Simulation summary

Crystal & Symmetry & Case & Method & Remark & Result & experiment \\
\hline
LaZrTaO$_{6}$ & P$\bar{3}$1c & - & PBEsol & - & C$_{33}$ 146.2 GPa; C$_{44}$ 55.31 GPa; isotropic Poisson ratio (VRH) 0.325; v$_{L}$ (polycrystal) 5.708 km s⁻¹; v$_{t}$ (polycrystal) 2.908 km s⁻¹; Debye characteristic temperature from elastic data 400.7 K & - \\
GaBP2 & P-4m2 & +1.6% uniaxial strain along [100], other dimensions held & r²SCAN & - & strain energy per atom 3.002 meV per atom; applied uniaxial stress (σ > 0 for tension) 3.765 GPa & - \\
SrCaBr$_{2}$ & R$\bar{3}$m & - & r2SCAN+D3(BJ) & doubtful: it includes the strain energy of another functional's geometry & formation energy per atom -1.72 eV/atom & - \\
GeS & Pmn2$_{1}$ & - & HSE06 & - & computed energy band gap 1.18 eV & GeS (Pnma): band gap 1.59 eV (single crystal, room-temperature absorption) \\
NbV$_{2}$RuN$_{4}$ & P3m1 & - & PBEsol & - & lowest Γ-point phonon frequency excluding acoustic modes (imaginary reported as negative) 107.7 cm^-1 & - \\
ZrTi$_{3}$Si$_{4}$ & Cm & -1% uniaxial strain parallel to [100] & SG4 & - & electronic DOS in a window of about ±0.2 eV centered on the Fermi energy 0.391 states/eV per atom; strain energy per atom 0.885 meV per atom; applied uniaxial stress (σ > 0 for tension) -1.650 GPa & - \\
LuLiSSe & R$\bar{3}$m & - & r²SCAN & without LO-TO splitting & maximum zone-center phonon frequency (no LO-TO splitting) 340 cm^-1 & - \\
TiS$_{3}$ & Cmcm & (010) plane strained biaxially by +0.75% & r2SCAN+D3(BJ) & - & a 5.011 Å; lattice parameter b 17.62 Å; unit cell dimension c 3.425 Å; density 3.163 g/cm3; mean nearest-neighbor separation 2.245 Å; minimum distance from S to its nearest neighbors 2.034 Å & unstrained TiS3 (P21/m): density 3.25 g/cm³ (x-ray) \\